Experimentally, MnTe (P63/mmc) has an ordered moment of 4.62 μB (for Mn, at 2 K, by neutron diffraction, on a single crystal).
Task: estimate the PBEsol result for MnTe (space group No. 194) (remark: not the ground state).
Answer: elastic constant C12 36.89 GPa, elastic constant C13 25.93 GPa, elastic constant C33 62.62 GPa, elastic constant C44 41.39 GPa, largest spin moment on one atom 3.519 μB and Poisson's ratio (Hill average) 0.227

Q: What does PBEsol give for Cr2FeGa (space group No. 216) (remark: doubtful)?
A: The elastic constant C12 is 165.9 GPa, the elastic constant C44 is 115.9 GPa, the largest spin moment on one atom is 1.254 μB, the Poisson's ratio (Hill average) is 0.310, the longitudinal speed of sound in a polycrystal is 6.280 km/s and the transverse speed of sound in a polycrystal is 3.292 km/s.

As measured, CrPt3 (Pm-3m) has an ordered moment of 2.88 μB (for Cr, polarized neutron diffraction).
Q: What does rev-vdW-DF2 give for Cu3Au-type CrPt3?
A: The elastic constant C12 is 194.1 GPa, the elastic constant C44 is 123.8 GPa, the largest spin moment on one atom is 2.654 μB, the Poisson's ratio (Hill average) is 0.316, the longitudinal speed of sound in a polycrystal is 4.640 km/s and the transverse speed of sound in a polycrystal is 2.409 km/s.

Q: What does r²SCAN give for Ti3Si (space group No. 225)?
A: The elastic constant C12 is 114.3 GPa, the elastic constant C44 is 81.99 GPa, the largest spin moment on one atom is 1.302 μB, the Poisson's ratio (Hill average) is 0.319, the longitudinal speed of sound in a polycrystal is 6.726 km/s and the transverse speed of sound in a polycrystal is 3.465 km/s.

When Ni (Fm-3m) is measured, the C12 is 154.9 GPa (fcc, 298 K), the C44 is 124.2 GPa (fcc), the ordered moment is 0.6 μB (fcc, for Ni, 0 K, neutron diffraction), the Poisson's ratio is 0.312 (fcc), the longitudinal speed of sound is 5810 m/s (fcc, 293 K) and the transverse speed of sound is 3 km/s (isotropic).
Task: estimate the r2SCAN+rVV10 result for face-centered cubic Ni.
Answer: elastic constant C12 178.4 GPa, elastic constant C44 148.8 GPa, largest spin moment on one atom 0.720 μB, Poisson's ratio (Hill average) 0.291, longitudinal speed of sound in a polycrystal 6.285 km/s and transverse speed of sound in a polycrystal 3.414 km/s

Experimentally, MnCoGe (hexagonal Ni2In-type, P63/mmc) has an ordered moment of 2.4 μB (for Mn, NMR).
Task: estimate the r²SCAN result for MnCoGe (space group I4mm) (remark: doubtful: it relaxed to a cell whose proportions differ from the given one's by over 8%).
Answer: elastic constant C12 107.6 GPa, elastic constant C13 89.02 GPa, elastic constant C33 158.0 GPa, elastic constant C44 74.85 GPa, largest spin moment on one atom 3.680 μB and orbital moment of the most magnetic element 0.013 μB

Task: estimate the PBEsol result for MnIn2 (space group P4/mmm).
Answer: elastic constant C12 10.56 GPa, elastic constant C13 46.32 GPa, elastic constant C33 211.5 GPa, elastic constant C44 41.84 GPa, largest spin moment on one atom 2.343 μB and Poisson's ratio (Hill average) 0.248

Task: estimate the r2SCAN+D3(BJ) result for Zr4Ta4TeSe3 (space group No. 107) (remark: doubtful).
Answer: elastic constant C12 27.86 GPa

In experiments on unstrained FePt3 (Pm-3m), the ordered moment is 3.3 μB (for Fe).
Q: What does r²SCAN give for FePt3 (space group No. 166) (lattice fixed to that of MoPt3)?
A: The elastic constant C12 is 136.1 GPa, the elastic constant C13 is 136.7 GPa, the elastic constant C33 is 264.4 GPa, the elastic constant C44 is 37.38 GPa, the largest spin moment on one atom is 3.335 μB and the Poisson's ratio (Hill average) is 0.355.

Task: estimate the optB88-vdW result for MnCo2Al (space group No. 225).
Answer: elastic constant C12 159.0 GPa, elastic constant C44 148.0 GPa, largest spin moment on one atom 2.621 μB, Poisson's ratio (Hill average) 0.281, longitudinal speed of sound in a polycrystal 6.761 km/s and transverse speed of sound in a polycrystal 3.730 km/s

Task: estimate the r²SCAN result for CaNi2GeSi (space group No. 129) (remark: doubtful).
Answer: elastic constant C12 54.48 GPa

Experimentally, Mn3Ge (Pm-3m) has an ordered moment of 0.87 μB (powder, for Mn, saturation magnetisation per Mn).
Task: estimate the PBEsol result for L12 Mn3Ge (space group Pm-3m).
Answer: elastic constant C12 202.0 GPa, elastic constant C44 140.3 GPa, largest spin moment on one atom 1.672 μB, Poisson's ratio (Hill average) 0.357, longitudinal speed of sound in a polycrystal 6.014 km/s and transverse speed of sound in a polycrystal 2.834 km/s

Q: What does PBEsol give for MnPtPdCu (space group F-43m) (remark: not the ground state)?
A: The elastic constant C12 is 178.6 GPa, the elastic constant C44 is 119.6 GPa, the largest spin moment on one atom is 3.748 μB and the Poisson's ratio (Hill average) is 0.373.

Task: estimate the PBEsol result for Mg6TiS8 (space group No. 225).
Answer: elastic constant C12 37.34 GPa, elastic constant C44 42.23 GPa, Poisson's ratio (Hill average) 0.236, longitudinal speed of sound in a polycrystal 6.824 km/s, transverse speed of sound in a polycrystal 4.013 km/s and elastic Debye temperature 503.6 K

Task: estimate the PBEsol result for GdAu2Pb (space group No. 225).
Answer: elastic constant C12 86.82 GPa, elastic constant C44 39.93 GPa, largest spin moment on one atom 6.940 μB and Poisson's ratio (Hill average) 0.396

Task: estimate the r²SCAN result for VMnFeGa (space group No. 216) (remark: doubtful).
Answer: elastic constant C12 118.0 GPa, elastic constant C44 106.5 GPa, largest spin moment on one atom 3.507 μB, orbital moment of the most magnetic element 0.016 μB, Poisson's ratio (Hill average) 0.357 and longitudinal speed of sound in a polycrystal 4.883 km/s

Q: What does PBEsol give for FeRhPd2 (space group No. 123) (lattice fixed to that of FeRhNi2)?
A: The elastic constant C12 is 404.7 GPa, the elastic constant C13 is 406.4 GPa, the elastic constant C33 is 619.6 GPa, the elastic constant C44 is 236.5 GPa, the largest spin moment on one atom is 2.848 μB and the Poisson's ratio (Hill average) is 0.340.

Q: What does PBEsol give for CoRuAl (space group No. 107)?
A: The elastic constant C12 is 147.4 GPa, the elastic constant C13 is 183.7 GPa, the elastic constant C33 is 268.4 GPa, the elastic constant C44 is 161.8 GPa, the largest spin moment on one atom is 1.357 μB and the magnetocrystalline anisotropy (positive for an easy axis) is 0.212 meV/atom.

Q: What does PBEsol give for WMnFeZn (space group No. 216) (lattice fixed to that of WMnFeAl)?
A: The elastic constant C12 is 210.4 GPa, the elastic constant C44 is 155.1 GPa, the largest spin moment on one atom is 0.635 μB, the Poisson's ratio (Hill average) is 0.308, the longitudinal speed of sound in a polycrystal is 5.774 km/s and the transverse speed of sound in a polycrystal is 3.040 km/s.

Task: estimate the PBEsol result for MnCo2In (space group Fm-3m).
Answer: elastic constant C12 157.3 GPa, elastic constant C44 112.3 GPa, largest spin moment on one atom 2.888 μB, Poisson's ratio (Hill average) 0.326, longitudinal speed of sound in a polycrystal 5.427 km/s and transverse speed of sound in a polycrystal 2.755 km/s

Task: estimate the LDA result for FeCoIn (space group No. 107).
Answer: elastic constant C12 126.8 GPa, elastic constant C13 149.9 GPa, elastic constant C33 188.6 GPa, elastic constant C44 97.66 GPa, largest spin moment on one atom 2.343 μB and magnetocrystalline anisotropy (positive for an easy axis) -0.042 meV/atom

In the lab, USb (Fm-3m) shows an ordered moment of 2.82 μB (for U, antiferromagnetic).
Q: What does rVV10 give for CsCl-type USb?
A: The elastic constant C12 is 53.73 GPa, the elastic constant C44 is 26.11 GPa, the largest spin moment on one atom is 2.546 μB, the Poisson's ratio (Hill average) is 0.331, the longitudinal speed of sound in a polycrystal is 3.224 km/s and the transverse speed of sound in a polycrystal is 1.619 km/s.

Q: What does PBEsol give for GaMnIr2 (space group P4/mmm)?
A: The elastic constant C12 is 139.0 GPa, the elastic constant C13 is 223.9 GPa, the elastic constant C33 is 322.7 GPa, the elastic constant C44 is 149.9 GPa, the largest spin moment on one atom is 3.366 μB and the Poisson's ratio (Hill average) is 0.347.

Q: What does PBEsol give for TiRhCoGa (space group F-43m) (remark: not the ground state)?
A: The elastic constant C12 is 187.1 GPa, the elastic constant C44 is 106.5 GPa, the largest spin moment on one atom is 0.754 μB, the Poisson's ratio (Hill average) is 0.368, the longitudinal speed of sound in a polycrystal is 5.610 km/s and the transverse speed of sound in a polycrystal is 2.564 km/s.